Task: estimate the PBE result for RuSe$_{2}$ (ruthenium diselenide) (Pa-3, no. 205).
Answer: calculated energy gap 0.26 eV
In experiments on it, the optical gap is 1.0 eV (pyrite, polycrystal).

Q: What does revPBE give for W3Nb2 (I4/mmm)?
A: The calculated energy gap is 0.00 eV.

Q: What does GW (G₀W₀@PBE) give for zinc-blende GaP (F-43m)?
A: The calculated energy gap is 2.17 eV.
In experiments on it, the band gap is 2.24 eV (sphalerite, 298 K).

Task: estimate the HSE06@PBE result for zinc-blende indium phosphide (F-43m, no. 216).
Answer: calculated energy gap 1.35 eV
When InP (F-43m) is measured, the band gap is 1.35 eV (cubic (-43m)).

Task: estimate the SCAN result for rock-salt titanium nitride.
Answer: calculated energy gap 0.00 eV
As measured, it has a band gap of 0 eV (rock-salt (B1), a metal, no gap).

Q: What does HSE06@PBE give for BN (boron nitride) (F-43m, no. 216) (biaxially strained by +3% in the (001) plane)?
A: The calculated energy gap is 5.04 eV.
In the lab, unstrained BN (cubic, F-43m) shows a band gap of 6.5 eV.

Q: What does HSE06@PBE give for thiogallate-type cadmium thioaluminate?
A: The calculated energy gap is 4.00 eV.
Experimentally, it has a band gap of 4.2 eV (tetragonal, approximate).

Task: estimate the PBEsol result for BaCa$_{3}$S$_{4}$ (barium calcium sulfide) (Pm-3m, no. 221).
Answer: calculated energy gap 1.89 eV

Task: estimate the PBE result for AlTaC$_{2}$ (aluminum tantalum carbide) (R-3m, no. 166).
Answer: calculated energy gap 0.00 eV

Task: estimate the PBE0@PBE result for antifluorite sodium selenide (Fm-3m, no. 225) (biaxially strained by -0.5% in the (111) plane).
Answer: calculated energy gap 3.66 eV

Q: What does LDA (VWN) give for HfZrCSi (P4/mmm, no. 123)?
A: The calculated energy gap is 0.00 eV.

Q: What does WC give for AlBN$_{2}$ (P3m1, no. 156)?
A: The calculated energy gap is 4.07 eV.

Task: estimate the LDA (VWN) result for CuAlO$_{2}$ (copper aluminum oxide) (P6$_{3}$/mmc, no. 194) (fixed CuGaO$_{2}$ cell).
Answer: calculated energy gap 1.67 eV

Q: What does revPBE give for WNbC$_{2}$ (tungsten niobium carbide) (Pmm2, no. 25) (fixed WVC$_{2}$ cell)?
A: The calculated energy gap is 0.00 eV.

Task: estimate the HSE06 result for 2H-tin disulfide (P-3m1, no. 164) ((0001) plane strained biaxially by -3%, remaining dimensions unchanged).
Answer: calculated energy gap 2.04 eV
Measurements on unstrained SnS2 (CdI2 type, berndtite, P-3m1) find a band gap of 2.2 eV.

Task: estimate the PBE+D3(BJ) result for BaAlSi (P-6m2).
Answer: calculated energy gap 0.00 eV

Q: What does PBE give for Ta (tantalum) (Im-3m, no. 229) (4 GPa)?
A: The calculated energy gap is 0.00 eV.
When Ta (Im-3m) at ambient pressure is measured, the band gap is 0 eV (a metal, no gap).

Task: estimate the r2SCAN result for GeSi$_{3}$ (P3m1, no. 156).
Answer: calculated energy gap 0.60 eV

Q: What does GW (G₀W₀@LDA) give for SrGaSnH (strontium gallium tin hydride) (P3m1, no. 156)?
A: The calculated energy gap is 0.79 eV.

Task: estimate the PBE result for GaAlN$_{2}$ (gallium aluminum nitride) (P3m1, no. 156).
Answer: calculated energy gap 2.88 eV

Q: What does PBE+D4+U give for ZnO (F-43m) (+3% biaxial strain in the (111) plane)?
A: The calculated energy gap is 1.60 eV.
Experimentally, unstrained ZnO (zinc blende, F-43m) has a band gap of 3.27 eV.

Q: What does GLLB-SC give for sphalerite-type cadmium selenide ((001) plane strained biaxially by +1%, remaining dimensions unchanged)?
A: The calculated energy gap is 1.38 eV.
As measured, unstrained CdSe (zinc blende, F-43m) has a band gap of 1.71 eV.

Task: estimate the PBE0@PBE result for HgF2 (Fm-3m) (at 3 GPa).
Answer: calculated energy gap 3.73 eV

Task: estimate the TPSS result for rock-salt potassium hydride.
Answer: calculated energy gap 3.88 eV

Task: estimate the revPBE+D3(BJ) result for gallium-I.
Answer: calculated energy gap 0.00 eV
As measured, it has a band gap of 0 eV (a metal, no gap).

Task: estimate the rev-vdW-DF2 result for NbRe$_{2}$ intermetallic (I4/mmm, no. 139).
Answer: calculated energy gap 0.00 eV

Q: What does HSE03 give for cubic scandium fluoride?
A: The calculated energy gap is 8.43 eV.

Q: What does r2SCAN give for beta-AlPt?
A: The calculated energy gap is 0.00 eV.
As measured, AlPt (cubic chiral B20 (FeSi type), P213) has a band gap of 0 eV (metallic, no gap).

Q: What does HSE06@PBE give for InGaN$_{2}$ (indium gallium nitride) (R3m, no. 160) (+1.2% uniaxial strain parallel to [0001])?
A: The calculated energy gap is 1.10 eV.
When In0.5Ga0.5N (alloy, wurtzite, P63mc) is measured, the band gap is 1.75 eV (film, 295 K, optical absorption).

Q: What does vdW-DF-cx give for rock-salt niobium carbide (Fm-3m, no. 225)?
A: The calculated energy gap is 0.00 eV.
When it is measured, the band gap is 0 eV (a metal, no gap).

Q: What does HSE06@PBE give for magnesium aluminate spinel (Fd-3m, no. 227)?
A: The calculated energy gap is 7.08 eV.

Task: estimate the PBE0 result for K2NiF4-type strontium orthotitanate.
Answer: calculated energy gap 4.24 eV
Experimentally, Sr2TiO4 (I4/mmm) has a band gap of 3.52 eV (powder, 295 K, diffuse reflectance).